First-principles data

Calculations on Zn2ScInAl2O8 in C2/m with r²SCAN yield an average distance from Sc to its 6 nearest neighbors of 2.085 Å and an average distance from In to its 6 nearest neighbors of 2.133 Å.
Calculations on the (110) surface of chalcopyrite MgSiP2 in I-42d (16.2 Å film) with HSE06@PBE yield a computed bandgap of 1.91 eV. Experimentally, bulk MgSiP2 (chalcopyrite, I-42d) has a band gap of 2.03 eV (298 K, pseudodirect, E perpendicular to c, photoconductivity).
Calculations on CuZnAl4 in I422 with PET-OMAD-S (machine-learned potential) (remark: without LO-TO splitting) yield a highest optical phonon frequency at Γ of 304 1/cm.
Calculations on L12 FeNi3 in Pm-3m with SevenNet-0 (machine-learned potential) (remark: doubtful: the cell and its end members may not have kept one structure) yield a mixing energy relative to Ni and Fe in the Fm-3m structure of -40.48 meV atom⁻¹.
With RPBE, we obtain for a (11-20) slab of trigonal BaSi2 (10.2 Å film) a density of states within about 0.2 eV of the Fermi energy of 0.305 states/eV per atom.
With r²SCAN, we obtain for a neutral vacancy on the Ga sublattice (site 2 of 3) in GaAlSb2 in Pm (24-atom cell) a computed width of the largest electronic gap close to E_F of 0.615 eV and a computed highest occupied to lowest unoccupied eigenvalue gap of 0.000 eV.
With LDA, we obtain for the (110) surface of TiTaRe2 in Fm-3m (4.5 Å film) (remark: doubtful: it includes the strain energy of another functional's geometry) a surface energy per unit area of 3.25 J/m2.
With GGA-PBE, we obtain for a (0001) slab of InGaO3 in R-3 (9.4 Å film) a CBM depth below vacuum of 4.41 eV.
With PET-OMat-S (machine-learned potential), we obtain for the (11-20) surface of ThHg2 in P63/mmc (7.2 Å film) a surface energy per unit area of 0.91 J/m2.
Calculations on a (001) slab of rock-salt LiCl in Fm-3m (7.7 Å film) with GGA-PBEsol yield a CBM depth below vacuum of 1.18 eV.
With r²SCAN, we obtain for KHg2 in Imma a cell length a of 5.216 Å, a unit cell dimension b of 7.938 Å, a c of 9.200 Å, a density ρ of 7.678 g/cm^3, a mean nearest-neighbor separation of 3.236 Å and a separation of the closest pair of atoms of 3.063 Å. As measured, it has a = 5.16, b = 8.1, c = 8.77 Å (diffraction, on the paper's own axes) and a density of 7.95 g/cm³ (α, KHg2 type, orthorhombic).
With LDA, we obtain for the neutral Se self-interstitial in AsSbSe3 in Pnma (40-atom cell, from the pure elements) (remark: doubtful: it includes the strain energy of another functional's geometry) a formation enthalpy of 0.03 eV.
Calculations on the (001) surface of Ni3Sn2Sb2 in C2/m (5.0 Å film) with LDA yield a surface energy per unit area of 0.64 J/m2.
With r²SCAN, we obtain for a 2D form of FeSe in P4/nmm (3 layers) (remark: doubtful) a workfunction of 4.46 eV. Experimentally, FeSe (P4/nmm) has a work function of 5.05 eV (on the (001) face, by laser photoemission, on a cleaved crystal).
With r²SCAN, we obtain for Mo incorporated on the Ti sublattice in HfTi2N3 in P-3m1 (12.5% Mo) a cell length a of 3.093 Å, a c of 7.450 Å, an average distance from the dopant site to its 6 nearest neighbors of 2.214 Å and a relative change in volume per atom of 0.402 %.
Calculations on SnSiO4 in Cmmm with GGA-PBE yield a directional harmonic mean hole mass ⟨1/m_h*⟩⁻¹ of 1.410 m_e.